Q: What does SevenNet-0 (machine-learned potential) give for HfO8Zr3 (P-4m2) (+1.6% (110) biaxial strain)?
A: The elastic strain energy is 5.858 meV per atom and the average in-plane normal stress (+ tensile, − compressive) is 4.888 GPa.

Task: estimate the DFT-PBEsol result for Sr2ZrNbO6 (P4/mmm).
Answer: density 5.589 g/cm³, average nearest-neighbor distance ⟨dNN⟩ 2.192 Å, unit cell dimension a 4.072 Å, unit-cell edge length c 8.161 Å and average distance from the Nb site to its 4 nearest neighbors 2.017 Å

Task: estimate the PET-MAD-S 1.6 (machine-learned potential) result for β-pyrochlore CsO6W2.
Answer: mean atomic volume 15.3 A^3/atom

Q: What does DFT-PBE give for Fe2PdPt (P4/mmm)?
A: The formation energy from the elements is -0.15 eV atom⁻¹.

Q: What does DFT (LDA) give for AsIn4N3 (Pmm2) (under 5 GPa pressure)?
A: The mean atomic volume is 17.1 A^3/atom.

Task: estimate the AM05 result for Ge2SeTe (P4/mmm) (at 0.5 GPa).
Answer: computed bandgap energy 0.00 eV

Task: estimate the PET-MAD-S 1.6 (machine-learned potential) result for CdCu2S4Ti (I-42m) (-1.5% (110) biaxial strain).
Answer: mean atomic volume 19.7 A^3/atom

Task: estimate the DFT (LDA) result for AlGaO3 (R-3).
Answer: computed bandgap energy 3.67 eV
Experimentally, AlGaO3 (alloy, R-3c) has a band gap of 6.45 eV (film, XPS energy-loss onset).

Q: What does PBE+rVV10L give for ZrSn2S6 (P-3m1) (remark: doubtful: it includes the strain energy of another functional's geometry)?
A: The formation energy from the elements is -0.86 eV atom⁻¹.

Q: What does PBE+D3(BJ) give for Au2GePbSe4 (I-4)?
A: The computed bandgap energy is 0.20 eV.

Task: estimate the DFT-PBE result for Cr4MgTe8 (R-3m).
Answer: average DOS within approximately ±0.4 eV of the Fermi level 0.440 states/eV per atom, spin polarization ratio near the Fermi energy 46.04 % and max. atomic spin moment ms 3.041 μ_B

Task: estimate the Stillinger-Weber (force field) result for CdHgSTe (R3m).
Answer: bulk modulus 51 GPa

Q: What does DFT-r2SCAN give for C5Ta2Ti2V (R-3m)?
A: The formation energy from the elements is -0.84 eV atom⁻¹.

Task: estimate the DFT-PBE result for Cr3Si-type triniobium aluminide.
Answer: average DOS within approximately ±0.2 eV of the Fermi level 1.455 states/eV per atom

Q: What does PBE+D3 give for cubic BAs (F-43m) (+1% biaxial strain in the (001) plane)?
A: The computed Eg (direct) is 3.094 eV.
When unstrained BAs (F-43m) is measured, the smallest direct gap is 4.12 eV (298 K, ellipsometry).

Task: estimate the DFT-r2SCAN result for CuTh2 (I4/mcm).
Answer: wavenumber of the lowest-lying optical phonon at the Brillouin zone centre (negative if imaginary) 27.51 cm^-1

Q: What does PET-OMAD-S (machine-learned potential) give for Al3As7Ga3In (Cm)?
A: The formation energy from the elements is -0.34 eV atom⁻¹.

Q: What does DFT-PBEsol give for B4LaRu6Th (P6/mmm)?
A: The mean atomic volume is 13.3 A^3/atom.

Q: What does PET-OMat-S+D3(BJ) (machine-learned potential) give for Ta2O5 (Cmmm) (+4.5% uniaxial strain along [001])?
A: The mean atomic volume is 14.6 A^3/atom.
Experimentally, unstrained Ta2O5 (Pmmm) has a volume of 12.73 Å³/atom (diffraction).

Q: What does PET-OMat-S (machine-learned potential) give for AlPtY (P-62m)?
A: The mean atomic volume is 19.9 A^3/atom.

Q: What does DFT-PBEsol give for PdNiGeSi (P21/m)?
A: The average DOS within approximately ±0.2 eV of the Fermi level is 0.368 states/eV per atom.

Q: What does DFT (LDA) give for rubidium hexafluoroarsenate (R-3)?
A: The computed Eg (direct) is 5.522 eV.

Q: What does DFT-PBE give for Al2GaInN6Sc2 (C2) (C2 configuration, 43% heteroatomic pairs)?
A: The computed bandgap energy is 2.01 eV.

Q: What does PET-OMAD-S (machine-learned potential) give for niobium phosphide (Fm-3m)?
A: The formation energy from the elements is -0.68 eV atom⁻¹.

Task: estimate the PBE+U result for Cr4O9Tl2 (P-3c1).
Answer: total magnetic moment per atom 0.80 Bohr magnetons per atom

Q: What does DFT-PBEsol give for CHf3N2 (P-3m1)?
A: The average DOS within approximately ±0.2 eV of the Fermi level is 0.271 states/eV per atom.

Q: What does DFT-PBEsol give for klockmannite copper(II) selenide (P6_3/mmc) (uniaxial strain ε = +1.6% along [0001])?
A: The average DOS within approximately ±0.4 eV of the Fermi level is 0.325 states/eV per atom, the elastic strain energy is 1.899 meV per atom and the σ (uniaxial, tension positive) is 2.005 GPa.

Task: estimate the GW (G0W0 from PBE) result for tungsten disulfide (P6_3/mmc) (+2.4% (0001) biaxial strain).
Answer: computed bandgap energy 1.24 eV
In the lab, unstrained WS2 (layer-type, P63/mmc) shows a band gap of 1.35 eV.

Task: estimate the PET-OMat-S+D3(BJ) (machine-learned potential) result for SSeZn2 (P-4m2) (+2.4% (110) biaxial strain).
Answer: wavenumber of the lowest-lying optical phonon at the Brillouin zone centre (negative if imaginary) 75.42 cm^-1

Task: estimate the DFT-PBEsol result for Cd3Sb2 (Pn-3m).
Answer: mean atomic volume 30.2 A^3/atom

Task: estimate the HSE06@PBE result for GeSe2Sn (Pmn2_1) (+3.6% (010) biaxial strain).
Answer: computed Eg (direct) 1.403 eV

Task: estimate the DFT-PBE result for a sheet of TaSe2 (-2% biaxial strain in its plane) (remark: without LO-TO splitting).
Answer: ω_max(Γ) 260 cm^-1